Calculated properties

r2SCAN gives CsRbAgBiCl<sub>6</sub> (#216) an electron effective mass m* of 0.38 m_0.

PBEsol gives BiNbTe5 (Pm, no. 6) (remark: doubtful) a hole eff. mass (directional harmonic avg.) of 0.421 m_0.

GW (G0W0 from PBEsol) predicts that ordered Ga<sub>0.5</sub>Al<sub>0.5</sub>Sb<sub>0.25</sub>As<sub>0.75</sub> (#42) has a calculated band gap of 1.2 eV.

PET-OMat-S (machine-learned potential) predicts that CrMnSi<sub>2</sub> (#31) has a G<sub>H</sub> of 79.55 GPa and a Hill-averaged Young's modulus of 205.3 GPa.

PET-OMat-S (machine-learned potential) gives TaCuRhCo (Pmmm) (at 7.5 GPa) a volume of 13 Å^3/atom.

PET-MAD-S 1.6+D3(BJ) (machine-learned potential) predicts that trigonal selenium (remark: doubtful: it relaxed to a cell whose proportions differ from the given one's by over 8%) has a volume of 28 Å^3/atom. Experimentally, it has a volume of 26.10 Å³/atom (diffraction).

HSE06 predicts that Mg2SnSiO6 (R3) has a calculated band gap of 5.1 eV.

HSE06 predicts that RbAgO (P4/nmm) (on the lattice of RbKO) has a calculated E<sub>g</sub> (direct) of 1.879 eV.

PBE predicts that InF<sub>3</sub> (indium fluoride) (#221) (-3% biaxial strain in the (110) plane) has a calculated band gap of 3.7 eV. Experiment gives unstrained InF3 (R-3c) a band gap of 8.2 eV.

PBE gives Al<sub>3</sub>AsSb<sub>2</sub> (#44) a calculated E<sub>g</sub> (direct) of 1.063 eV.

r2SCAN predicts that LuNbO<sub>4</sub> (lutetium niobate) (#115) (at 4 GPa) has a calculated band gap of 1.7 eV.

LDA gives NiCl<sub>2</sub> (nickel chloride) (#164) (at 3 GPa) (remark: doubtful: it includes the strain energy of another functional's geometry) a relative enthalpy ΔH vs. the R-3m polymorph of -1.54 meV/atom.

MACE-MPA-0 (machine-learned potential) gives Ta<sub>7</sub>W (#229) (+4.5% biaxial strain in the (001) plane) a volume of 18 Å^3/atom.

r2SCAN predicts that alpha-iron has a bulk modulus B<sub>0</sub> of 183 GPa. Experimentally, it has a bulk modulus of 169.8 GPa (293 K, soft iron).

HSE06@PBE predicts that a free-standing 2D crystal of ordered WSe<sub>0.5</sub>Te<sub>1.5</sub> (+3% uniaxial strain in its plane, at right angles to a shortest lattice vector, other dimensions held) (remark: doubtful) has an electron affinity of 3.3 eV.

PBE gives LaNi<sub>4</sub>B (#191) a volume of 13 Å^3/atom. In the lab, it shows a volume of 13.90 Å³/atom (diffraction).